* CoMo$_{2}$ [I4/mcm], -2.25% uniaxial strain along [110]: DFT (r2SCAN) atomic volume 13.7 Å³/atom
* CaRu2BGe2 [P4/mmm]: PET-OMAD-S (machine-learned potential) atomic volume 15.5 Å³/atom
* Sc$_{6}$AsN$_{5}$ [P31m], +1% biaxial strain in the (0001) plane: DFT (r2SCAN) atomic volume 15.8 Å³/atom
* SnSrO$_{3}$ [Imma], +2.4% uniaxial strain along [010]: rigid-ion Morse (force field) atomic volume 13.6 Å³/atom [measured: unstrained SnSrO3 (Pnma): volume 13.07 Å³/atom (diffraction)]
* Cl3CoIMn [P1, No. 1]: DFT-PBEsol (remark: not the ground state) atomic volume 29.7 Å³/atom
* LaSO [Cmce]: MACE-MPA-0 (machine-learned potential) atomic volume 19.6 Å³/atom [measured: volume 19.43 Å³/atom (diffraction)]
* Al$_{5}$AgNi$_{2}$ [P2]: DFT (r2SCAN) atomic volume 13.9 Å³/atom
* demicheleite-(I) (BiSI): PET-MAD-S 1.6+D3(BJ) (machine-learned potential) atomic volume 31.0 Å³/atom [measured: volume 29.62 Å³/atom (diffraction)]
* Al4Ni3Ag [P-4m2], +0.8% uniaxial strain along [001]: CHGNet 0.3.0 (machine-learned potential) atomic volume 13.4 Å³/atom
* Sr2PdGa3 [Fmmm]: PET-OMat-S (machine-learned potential) atomic volume 26.3 Å³/atom
* ordered YLiSe$_{0.75}$S$_{0.25}$Te [Pm]: DFT-PBEsol atomic volume 25.4 Å³/atom
* NiGd$_{2}$CaO$_{5}$ [Immm]: DFT-PBEsol atomic volume 12.9 Å³/atom
* ZnCu$_{2}$Ca$_{2}$ [Immm]: hybrid DFT (HSE06) atomic volume 21.8 Å³/atom
* MoNb$_{7}$ [P4/mmm], +1.5% biaxial strain in the (110) plane: DFT (r2SCAN) atomic volume 17.8 Å³/atom
* GaPd$_{5}$Zr [P4/mmm], -2% uniaxial strain along [001]: PET-OMat-S (machine-learned potential) atomic volume 16.4 Å³/atom
* C22H12N2O2S [P-1], at 1 GPa: r2SCAN+D3(BJ) atomic volume 9.2 Å³/atom [measured: C22H12N2O2S (P-1) at ambient pressure: volume 10.21 Å³/atom (173 K, diffraction)]
* ordered In$_{0.75}$Ga$_{0.25}$P [R$\bar{3}$m], at 1.5 GPa: PET-MAD-S 1.6 (machine-learned potential) atomic volume 19.4 Å³/atom
* Pb2SnS3 [Pmmn], -1% biaxial strain in the (001) plane: hybrid DFT (HSE06) atomic volume 26.2 Å³/atom
* NiWP [P$\bar{6}$2m], -2.4% uniaxial strain along [0001]: DFT (r2SCAN) atomic volume 12.1 Å³/atom
* Ni$_{8}$Co$_{4}$Fe [C2/m]: SevenNet-l3i5 (machine-learned potential) atomic volume 10.8 Å³/atom
* ordered Hf$_{0.5}$Ti$_{0.5}$Rh$_{3}$In$_{2}$ [Amm2], -1% biaxial strain in the (001) plane: DFT-PBEsol atomic volume 15.9 Å³/atom
* Al$_{2}$W$_{3}$Ti$_{3}$C$_{4}$ [P3m1], -0.8% uniaxial strain along [0001]: MACE-MPA-0 (machine-learned potential) atomic volume 12.2 Å³/atom
* PbPdTi [F$\bar{4}$3m]: DFT-PBEsol atomic volume 20.1 Å³/atom
* Sn$_{2}$CdS$_{3}$ [Cmmm]: r2SCAN+rVV10 atomic volume 22.8 Å³/atom
* LaPt2Zn2 [P4/mmm]: DFT-PBEsol atomic volume 19.1 Å³/atom
* NiCe [Pm$\bar{3}$m]: DFT-PBEsol atomic volume 18.8 Å³/atom
* MoCo4Pt [F-43m]: DFT-PBEsol atomic volume 11.6 Å³/atom
* CaTa7O9 [P4/mmm]: hybrid DFT (HSE06) atomic volume 12.5 Å³/atom
* TiCr4Mo2 [R-3m]: DFT-PBEsol atomic volume 13.0 Å³/atom
* Al$_{5}$In$_{2}$P$_{6}$As [R3m]: DFT (r2SCAN) atomic volume 22.2 Å³/atom
* Ni$_{2}$Co$_{2}$Hf$_{3}$Si$_{5}$ [Pmm2]: BEEF-vdW atomic volume 15.5 Å³/atom
* Ni$_{3}$RuY$_{4}$ [I4/mmm], -0.75% biaxial strain in the (001) plane: SevenNet-0 (machine-learned potential) atomic volume 19.5 Å³/atom